crystal & space group & case & experimental value & functional & remark & result \\
\hline
Y$_{3}$Sc$_{2}$ & R-3m & V$_{\mathrm{Sc}}^{0}$ defect, cell size N$_{atoms}$ = 35 & - & hybrid DFT (HSE06) & - & near-Fermi-level density of states (DOS, window half-width ≈ 0.4 eV) 1.325 states/eV per atom \\
CaNi$_{2}$Ga$_{2}$ (100) surface & P4/nmm & d$_{slab}$ = 8.2 Å & - & HISS & - & work function 3.88 eV \\
Hf$_{2}$Zr$_{2}$S$_{7}$Te & Pm & Cl$_{\mathrm{S}}$ defect (site 3 of 7), sublattice concentration 1/14 & - & DFT (LDA) & - & near-Fermi-level density of states (DOS, window half-width ≈ 0.4 eV) 0.284 states/eV per atom \\
ZnV2O4 & I41/amd & Pb substituting for V, 1 in 8 & - & DFT-PBEsol & doubtful: the cells may be in different spin or electronic states, so their differences needn't come from the stated change & energy of substitution 3.87 eV \\
Sc2MnC2 & C2/m & (010) surface, 9.3 Å film & - & MACE-MPA-0 (machine-learned potential) & - & surface energy σ 1.38 J/m² \\
Y$_{3}$Ir$_{7}$B$_{2}$ & C2/m & - & - & DFT (r2SCAN) & - & near-Fermi-level density of states (DOS, window half-width ≈ 0.4 eV) 0.705 states/eV per atom \\
Fe$_{6}$ZrGe$_{4}$ (0001) surface & R-3m & d$_{slab}$ = 19.7 Å & - & r²SCAN+rVV10 & not the ground state & surface energy σ 1.79 J/m² \\
FrNa2LiCu2P2 & C2/m & - & - & BEEF-vdW & doubtful: it includes the strain energy of another functional's geometry & enthalpy of formation -0.37 eV atom⁻¹ \\
BaBF$_{5}$ & Pmn2$_{1}$ & Si$_{\mathrm{B}}$ defect, sublattice concentration 1/4 & - & DFT (LDA) & - & net μ$_{spin}$ per cell 1 μB; largest local magnetic moment (spin contribution) 0.277 μB \\
ScGe$_{2}$ (001) surface & Cmcm & d$_{slab}$ = 5.7 Å & - & r²SCAN+SOC & - & work function 3.93 eV \\
Fe4CoNi7 & P-1 & - & - & PBEsol+DMFT & - & maximum long-time d-shell magnetic moment in the paramagnetic phase 2.289 μB; maximum equal-time d-shell moment 2.611 μB \\
NiSn (11-20) surface & P6$_{3}$/mmc & d$_{slab}$ = 13.7 Å & - & vdW-DF2 & - & work function 4.45 eV \\
NbMoN$_{2}$ (11-20) surface & P6$_{3}$/mmc & d$_{slab}$ = 7.2 Å & - & DFT (r2SCAN) & - & mean nearest-neighbour distance 2.102 Å; film thickness (nucleus to nucleus) 5.743 Å; shortest interatomic distance d$_{min}$ 2.057 Å \\
Ba$_{2}$CaReO$_{6}$ (100) surface & I4/m & d$_{slab}$ = 11.8 Å & - & r²SCAN+SOC & doubtful: it includes the strain energy of another functional's geometry & surface energy σ 1.07 J/m² \\
InGaS$_{3}$ & P6$_{1}$ & - & band gap = 2.73 eV (imaging spectroscopic ellipsometry) & optB88-vdW & - & calculated maximum bandgap in the neighbourhood of the Fermi energy 2.152 eV; calculated HOMO-LUMO gap 2.152 eV \\
CoNi & P-3m1 & (10-11) surface, 8.2 Å film & - & PET-OMat-S (machine-learned potential) & - & surface energy σ 2.62 J/m² \\
MnFe$_{3}$Co$_{3}$ & Fmm2 & - & - & DFT (r2SCAN) & doubtful & compression modulus 161 GPa \\
CdHfF$_{6}$ (001) surface & Fm-3m & d$_{slab}$ = 4.2 Å & - & optPBE-vdW & - & E$_{vac}$ − E$_{CBM}$ 5.23 eV \\
IrNiSi4 & R-3m & - & - & DFT (r2SCAN) & - & calculated band gap E$_{g}$ 0.00 eV \\
scheelite-type CaMoO4 & I41/a & (101) surface, 4.7 Å film & - & HISS & - & E$_{vac}$ − E$_{CBM}$ 2.12 eV \\
CaAg$_{2}$GeS$_{4}$ (100) surface & I222 & d$_{slab}$ = 10.2 Å & - & DFT-PBEsol & - & surface energy σ 0.24 J/m² \\
BaNiGe2 & R-3m & (11-20) surface, 6.1 Å film & - & r²SCAN+rVV10 & - & work function 3.06 eV \\
RbMgCrF$_{6}$ & P312 & - & - & r²SCAN+rVV10 & - & largest local magnetic moment (spin contribution) 2.553 μB \\
Y$_{3}$NiCu$_{2}$Al$_{3}$ & P31m & Cu$_{\mathrm{Y}}^{0}$ defect, cell size N$_{atoms}$ = 27 & - & DFT (r2SCAN) & - & mean radial displacement of the defect's first coordination shell (positive outward) -0.113 Å; largest displacement magnitude among host-lattice atoms 0.246 Å \\